Computed values

Calculations on MoV₅ (Cmmm) with vdW-DF3-opt2 yield a volume of 13.5 Å³/atom.

Calculations on Ta₄CO₃ (Pm3̄m) with GGA-PBEsol (remark: doubtful: the cell and its end members may not have kept one structure) yield an energy of mixing from TaC and TaO in the Fm-3m structure of -34.59 meV/atom.

Calculations on vacancy-ordered double perovskite cesium hexachloroplatinate (Fm3̄m) (P = 1 GPa) with GGA-PBEsol yield a lowest optical phonon at the zone centre (negative if imaginary) of 55.46 cm⁻¹, a mean lattice thermal conductivity at 300 K of 0.857 W/(m K) and a mean lattice thermal conductivity at 300 K with a single isotope of each element of 0.861 W/(m K).

With HISS, we obtain for TaRuNi₄ (F4̄3m) a theoretical band gap of 0.00 eV.

With GGA-PBEsol, we obtain for CuNiZn₂ (P4/mmm) a volume of 11.9 Å³/atom.

Calculations on SnSi₇ (P3m1) (-2.4% strain along the [11̄00] axis, no transverse cell relaxation) with HSE06 hybrid DFT yield a density of states within about 0.2 eV of the Fermi level of 0.038 states/eV per atom.

With HSE06 hybrid DFT, we obtain for Mg₆ZnAl (Amm2) a formation energy of 0.01 eV/atom.

With HSEsol, we obtain for Sr2LuFeO6 (Fm-3m) (remark: not the ground state) a theoretical band gap of 2.14 eV.

Calculations on W₂VC₂Si (Amm2) with GGA-PBEsol yield a lowest optical phonon at the zone centre (negative if imaginary) of 102.5 cm⁻¹.

Calculations on Be₂STe (I4̄2d) ((001) biaxial strain, ε = +2.4%) with DD-RSH-CAM yield a theoretical band gap of 3.07 eV.

With r2SCAN meta-GGA, we obtain for antifluorite Rb2S (Fm-3m) a volume of 39.2 Å³/atom. In experiments on it, the volume is 37.31 Å³/atom (diffraction).

With SevenNet-l3i5+D3(BJ) (machine-learned potential), we obtain for MgYInSiO₆ (R3) a bulk modulus of 146 GPa.